Simulation summary

In experiments on InP (zincblende, F-43m), the Debye temperature is 321 K (300 K). When hexagonal InP (P-6m2) is calculated with GFN1-xTB (tight binding), the θD^el is 301.2 K.
We ran PBE+D3(BJ) on hexagonal ReTaW2S8 (P-6m2) and found that its ΔHf is -0.9 eV per atom.
In experiments on AlLiO2 (P41212), the volume is 10.52 Å³/atom (diffraction). We ran PBE on hexagonal AlLiO2 (P6_3/mmc) and found that its cell volume per atom is 10 Å³/atom.
When tetragonal TiZrCa2O6 (P4/mmm) is calculated with PBE, the GH is 91.47 GPa, the polycrystalline Young's modulus (Hill) is 231.4 GPa, the C11 is 282.6 GPa, the C12 is 130.7 GPa and the C13 is 82.48 GPa.
When monoclinic AgMo3 (P2/m) is calculated with EAM (force field), the cell volume per atom is 16 Å³/atom.
We ran PBEsol on hexagonal MoBaS3 (P6_3/mmc) ((11-20) biaxial strain, ε = +0.8%) and found that its out-of-plane strain ε⊥ for the (11-20) orientation is -0.537 %.
When cubic AlNaCs2Cl6 (Fm-3m) ((001) biaxial strain, ε = -1%) is calculated with PBEsol, the cell volume per atom is 26 Å³/atom.
We ran HSE06@PBE on monoclinic CdMg3O4 (Cm) and found that its calculated band gap is 2.8 eV.
When BaN2 (I4/mmm) is calculated with PBEsol, the lowest q = 0 optical phonon frequency ν_opt (minus sign if imaginary) is 222.7 cm⁻¹.
When cubic Ag2Na (Fd-3m) is calculated with WC, the N(E) within ~0.2 eV of EF is 0.270 states/eV per atom.
When HfTa (Cmmm) (+3% shear strain between [001] and [010]) is calculated with LAK, the N(E) within ~0.2 eV of EF is 1.554 states/eV per atom and the average vF is 3.993 10⁵ m/s.
We ran optB86b-vdW on monoclinic GeSn2C3 (C2/m) and found that its N(E) within ~0.4 eV of EF is 0.300 states/eV per atom.
When WMoGe2Si2 (Cm) (+2% biaxial strain in the (001) plane, other dimensions held) is calculated with PET-OMat-S (machine-learned potential), the strain energy Es is 16.09 meV atom⁻¹ and the avg. in-plane stress (+ = tension) is 8.420 GPa.
Experimentally, ZrO2 (tetragonal, P42/nmc) has a smallest direct gap of 5.87 eV (film, nanostructure, 5 nm layers in Al2O3 nanolaminate, Al2O3 absorption subtracted, optical transmission and reflection). When t-ZrO2 (uniaxial ε_[110] = +3%, ε⊥ = 0) is calculated with PBE0, the calculated minimum vertical band gap is 6.299 eV.
In the lab, S (native sulfur, orthorhombic, Fddd) shows a density of 2.1 g/cm³ (specific gravity). We ran r²SCAN on trigonal S (P3_121) and found that its calculated density is 1.980 g/cm³, its nearest-neighbor distance averaged over all atoms is 2.071 Å, its unit cell dimension c is 4.398 Å and its average nearest-neighbor distance at the 2-coordinate S site is 2.071 Å.
When FeSi (FeSi type, P213) is measured, the formation enthalpy is -19.2 kcal/mol. We ran PBE on monoclinic FeSi (C2/m) and found that its ΔHf is -0.3 eV per atom.
When cubic GaIr3 (Pm-3m) is calculated with r²SCAN, the ΔHf is -0.1 eV per atom.
We ran LDA on rhombohedral Li6TeO6 (R-3) and found that its calculated band gap is 3.0 eV.
When PdZr2 (I4/mmm) is measured, the volume is 19.87 Å³/atom (diffraction). We ran PET-OMat-S (machine-learned potential) on C11b PdZr2 and found that its cell volume per atom is 20 Å³/atom.
We ran PBE on trigonal B2AlP2As (P3m1) (uniaxial strain ε = +1.2% along [0001]) and found that its strain energy Es is 1.748 meV atom⁻¹ and its uniaxial stress (+ tensile, − compressive) is 3.205 GPa.
When tetragonal RbCsGe2Cl6 (P4/mmm) is calculated with PBEsol, the ΔHf is -1.4 eV per atom.
When hexagonal Cu3Mo (P-6m2) is calculated with PBE, the ΔHf is 0.2 eV per atom.
When orthorhombic In2NiAg (Pmm2) (under 16 GPa pressure) is calculated with PBEsol, the cell volume per atom is 16 Å³/atom.
We ran PBEsol on orthorhombic Al3InPd2 (Fmm2) ((100) biaxial strain, ε = +1%) (remark: doubtful) and found that its strain energy Es is 1.458 meV atom⁻¹.
We ran PBE+U on hexagonal CrCu8O6 (P6_3cm) and found that its ΔHf is -0.7 eV per atom.
We ran PBE on tetragonal HfTiPb2O6 (P4/mmm) and found that its calculated minimum vertical band gap is 1.566 eV.
We ran SCAN on hexagonal BiGaFe3Mn3 (P-6m2) (remark: doubtful: it includes the strain energy of another functional's geometry) and found that its ΔHf is 0.2 eV per atom.
When tetragonal AgCuCl2 (P-4m2) is calculated with GW (G0W0 from PBE), the calculated minimum vertical band gap is 1.232 eV.
When CdSe (F-43m) is measured, the zone-centre TO phonon is 169 cm⁻¹ (zincblende, 300 K). We ran PBEsol on cubic CdSe (F-43m) (remark: without LO-TO splitting) and found that its top zone-centre optical mode is 167 cm⁻¹.
We ran PBE on monoclinic ZrSiC2 (Cm) and found that its shortest bond length from Si to its first coordination sphere is 1.802 Å and its distance from Si to its farthest first-shell neighbor is 2.027 Å.
We ran MEAM (force field) on B2 MnNi ((001) biaxial strain, ε = -2%) (remark: without LO-TO splitting) and found that its top zone-centre optical mode is 298 cm⁻¹.
We ran PBEsol on cubic SnRb8GeS8 (F-43m) (uniaxial ε_[001] = +1.5%, ε⊥ = 0) and found that its strain energy Es is 0.530 meV atom⁻¹ and its uniaxial stress (+ tensile, − compressive) is 0.393 GPa.